crystal; space group; system; method; result; experiment
lanthanum lutetium oxide (LaLuO₃); P3̄m1; -; mBJ; hole mass (harmonic mean over directions) 9.257 m_e; -
hafnium nitride (HfN); P6₃/mmc; under biaxial strain of +1.5% in the (0001) plane; DFT-PBEsol; strain normal to the (0001) plane -0.663 %; -
TaVO₄; Cmmm; -; r2SCAN+rVV10; magnetic moment 0.33 μB/atom; -
Al2NP; P3m1; -0.75% biaxial strain in the (10-10) plane; MACE-MPA-0 (machine-learned potential); volume 15.1 Å³/atom; -
Bi₈Te₉; R3̄m; under biaxial strain of -2% in the (0001) plane; r2SCAN+D3(BJ); volume 34.4 Å³/atom; unstrained Bi8Te9 (R-3m): volume = 34.02 Å³/atom (diffraction)
PbSiGe2; P-4m2; on the lattice of SnSiGe2; MACE-MPA-0 (machine-learned potential); bulk modulus 64 GPa; -
TiTaWSi₆; P2; [001] axis strained uniaxially by +3%; PET-OMat-S (machine-learned potential); volume 14.4 Å³/atom; -
FePtPdNi; Pmmm; -; WC; magnetic moment 1.15 μB/atom; -